Simulation summary

At the r²SCAN level, Co₂Ta₃W (Fmm2) (+0.75% (001) biaxial strain) shows a lowest zone-centre optic mode frequency (negative when imaginary) of 87.09 cm⁻¹.
According to GGA-PBEsol, Mo₃S₇SnTe (P3m1) (uniaxially strained by +1% along [11̄00], zero transverse strain) has a DOS near EF (about ±0.4 eV) of 0.104 states/eV per atom.
At the r²SCAN+rVV10 level, S₂Se₃TeTi₃ (P3m1) shows a lowest zone-centre optic mode frequency (negative when imaginary) of 23.84 cm⁻¹.
At the HSE level, CaPbSr₂Te₄ (P2/m) shows a lowest zone-centre optic mode frequency (negative when imaginary) of 40.99 cm⁻¹.
At the HSE level, PdPtRhSc (Pmmm) shows a K0 of 192 GPa.
At the SOGGA level, Ga₃Sb₃Se₂Te₄ (P1̄) (remark: without LO-TO splitting) shows a highest phonon wavenumber at q = 0 (without LO–TO splitting) of 147 cm⁻¹.
At the LDA level, ordered Mg₀.₇₅Hg₀.₂₅S (P4̄3m) shows a lowest zone-centre optic mode frequency (negative when imaginary) of 52.12 cm⁻¹.
At the PET-OMAD-S (machine-learned potential) level, ordered Cs₀.₅Li₀.₅H₂N (Pm) shows a ΔHf of -0.4 eV/atom.
According to HSE, Ba₂NPSr (P4/mmm) has a ΔHf of -0.7 eV/atom.
According to GGA-PBEsol, CdSnSeO6 (P312) has an average volume per atom of 12 Å³/atom.
According to r²SCAN, ordered AlNb₂Mo₀.₅W₂.₅ (Cm) has an average volume per atom of 16 Å³/atom.
At the r²SCAN level, IrNi₃Y₂ (R3̄m) shows an a-axis lattice constant of 5.044 Å, a unit-cell parameter c of 12.87 Å, a calculated density of 9.591 g/cm3 and a ⟨dNN⟩ of 2.682 Å.
According to r²SCAN, TeO3 (R-3c) (+0.8% biaxial strain in the (10-10) plane) has a lowest zone-centre optic mode frequency (negative when imaginary) of 220.3 cm⁻¹, a ⟨ε∞⟩ of 4.597 and a static refractive index n(0) averaged over directions of 2.144.
According to LDA, C49 TiSi2 (Cmcm) has an average volume per atom of 14 Å³/atom. In experiments on TiSi2 (Fddd), the volume is 14.14 Å³/atom (diffraction).
At the HSE level, Ba2NbS2Se2 (I4/mmm) shows a DOS near EF (about ±0.2 eV) of 0.439 states/eV per atom.
According to GGA-PBEsol, ordered ZnSe₀.₅S₀.₂₅Te₀.₂₅ (Pm) has a me* of 0.11 m₀.
At the HSE12s level, Ga₃N₇Sc₄ (R3m) shows a calculated electronic band gap of 1.8 eV.
At the r²SCAN level, ordered SrNiSi₀.₅Ge₂.₅ (Amm2) shows an average distance from Ge to its 4 nearest neighbors of 2.564 Å.
At the HSE level, D022 Ni₃Ta shows an average volume per atom of 12 Å³/atom. Measurements on it find a volume of 12.26 Å³/atom (diffraction).
According to LDA, ordered PbS₀.₂₅Se₀.₂₅Te₀.₅ (Pmm2) has an average volume per atom of 30 Å³/atom.
At the HSE06+D3(BJ) level, PtTe2 (P-3m1) shows a DOS near EF (about ±0.2 eV) of 0.315 states/eV per atom.
According to mBEEF, BFSe (Amm2) has a harmonic average of the effective mass of holes over crystal directions of 0.835 m₀.
According to r²SCAN, MgPd₅ (Cmmm) (remark: without LO-TO splitting) has a highest phonon wavenumber at q = 0 (without LO–TO splitting) of 259 cm⁻¹.
According to MACE-MPA-0 (machine-learned potential), Al₂Mo₃V₆Zn (Immm) has an average volume per atom of 14 Å³/atom.
According to GGA-PBEsol, strontium yttrium niobate (C2/m) has a K0 of 147 GPa.
According to DD-PBE0, CsH₆InRu (P312) has a calculated electronic band gap of 4.0 eV.
According to r²SCAN+D3(BJ), zirconium(IV) telluride (R3̄m) (ε_[112̄0] = -2.4%, uniaxial) (remark: without LO-TO splitting) has a highest phonon wavenumber at q = 0 (without LO–TO splitting) of 219 cm⁻¹.
At the SevenNet-0 (machine-learned potential) level, Ca2Nb2O7 (Cmc21) (remark: without LO-TO splitting) shows a highest phonon wavenumber at q = 0 (without LO–TO splitting) of 869 cm⁻¹.
At the r²SCAN level, LiOsPbV (F4̄3m) shows a calculated minimum vertical band gap of 0.910 eV.
At the RPA@r²SCAN level, MoNiTi₂ (Fm3̄m) shows a ΔHf of -0.2 eV/atom.
According to PET-OMat-S (machine-learned potential), CrPd3 (Pm-3m) (on the lattice of CrRh3) (remark: without LO-TO splitting) has a highest phonon wavenumber at q = 0 (without LO–TO splitting) of 260 cm⁻¹.
According to GGA-PBEsol, AsAuSr₂ (Fm3̄m) (remark: without LO-TO splitting) has a highest phonon wavenumber at q = 0 (without LO–TO splitting) of 128 cm⁻¹.